First-principles data

## BaAgAs [No. 194], -1.5% uniaxial strain along [0001]
TPSS results
volume: 27.5 Å³/atom
lab value: unstrained BaAgAs (P63/mmc): volume = 27.32 Å³/atom (diffraction)

## ordered Mg0.5Hg0.25Zn0.25S [No. 99]
r2SCAN results
remark: doubtful: it relaxed to a cell whose proportions differ from the given one's by over 8%
volume: 19.3 Å³/atom

## RuNi3Si8 [No. 65]
GFN1-xTB (tight binding) results
volume: 15.2 Å³/atom

## Pb2HfTiO6 [Pmm2]
PBEsol results
volume: 13.3 Å³/atom

## LiGaSiO4 [No. 12], at 4 GPa
PET-MAD-S 1.6+D3(BJ) (machine-learned potential) results
volume: 9.0 Å³/atom
lab value: LiGaSiO4 (R3) at ambient pressure: volume = 11.64 Å³/atom (diffraction)

## ordered InTe0.5Se0.5 [No. 160]
LDA results
volume: 30.4 Å³/atom

## FeNiB2 [No. 26], -1.5% uniaxial strain along [100]
PBE results
volume: 7.9 Å³/atom

## VMoC [No. 156], -1% biaxial strain in the (11-20) plane
r2SCAN results
volume: 11.5 Å³/atom

## YGaAl4N6 [No. 8]
PBEsol results
volume: 11.7 Å³/atom

## GaN [No. 194]
rVV10 results
volume: 16.0 Å³/atom
lab value: GaN (P63mc): volume = 11.52 Å³/atom (diffraction)

## ordered Hf0.5Zr0.25Ti0.25O2 [No. 25]
MACE-MPA-0 (machine-learned potential) results
volume: 11.2 Å³/atom

## Al3PAs2 [No. 9]
PET-OMat-S (machine-learned potential) results
volume: 22.6 Å³/atom

## B2 ScCd [Pm-3m]
PBEsol results
volume: 21.1 Å³/atom

## In3BAs4 [R3m]
PBEsol results
volume: 24.5 Å³/atom

## ordered InAs0.75P0.25 [No. 215]
r2SCAN results
volume: 27.8 Å³/atom

## NaIn5S8 [No. 216]
PBE results
volume: 24.7 Å³/atom

## ordered W0.75Mo0.25 [No. 10], -0.75% uniaxial strain along [100]
EAM (force field) results
volume: 15.8 Å³/atom

## Al2Cu [P-3m1], +1% biaxial strain in the (0001) plane
WC results
volume: 14.7 Å³/atom
lab value: unstrained Al2Cu (I4/mcm): volume = 14.96 Å³/atom (diffraction)

## Sn3Si4Ge7 [R3m]
CHGNet 0.3.0 (machine-learned potential) results
remark: doubtful: it relaxed to a cell whose proportions differ from the given one's by over 8%
volume: 25.0 Å³/atom

## PtCoNiSi6 [No. 107]
BLYP results
volume: 15.1 Å³/atom

## PbSi3C4 [No. 156], +0.75% uniaxial strain along [11-20]
GFN1-xTB (tight binding) results
volume: 12.7 Å³/atom

## NiMn [R-3m], +3% biaxial strain in the (0001) plane
LDA results
volume: 10.5 Å³/atom
lab value: unstrained NiMn (P4/mmm): volume = 11.89 Å³/atom (diffraction)

## PtCu6 [No. 166], at 5 GPa
PBEsol results
volume: 11.8 Å³/atom

## Li2ZnSnS4 [No. 82]
vdW-DF-cx results
volume: 21.5 Å³/atom

## GdMo4Si2 [No. 136]
PBE+U results
volume: 17.1 Å³/atom

## wurtzite AlP, -1% uniaxial strain along [1-100]
PBEsol results
volume: 20.4 Å³/atom

## Pb3Se2Te [No. 12], C2/m order
PBEsol results
volume: 29.9 Å³/atom

## GaAl2PAs2 [P3m1], +1% biaxial strain in the (0001) plane
PBEsol results
volume: 22.3 Å³/atom

## InGaP2 [P3m1], -0.8% uniaxial strain along [0001]
GFN1-xTB (tight binding) results
volume: 24.1 Å³/atom

## ZrSi3O8 [No. 115], at 12 GPa
CHGNet 0.3.0 (machine-learned potential) results
volume: 9.7 Å³/atom

## ordered Ga0.75Al0.25P0.5As0.5 [No. 24]
PBE results
volume: 22.2 Å³/atom

## CaTiCd4Sb4 [No. 10], -1.2% uniaxial strain along [010]
PBEsol results
volume: 25.9 Å³/atom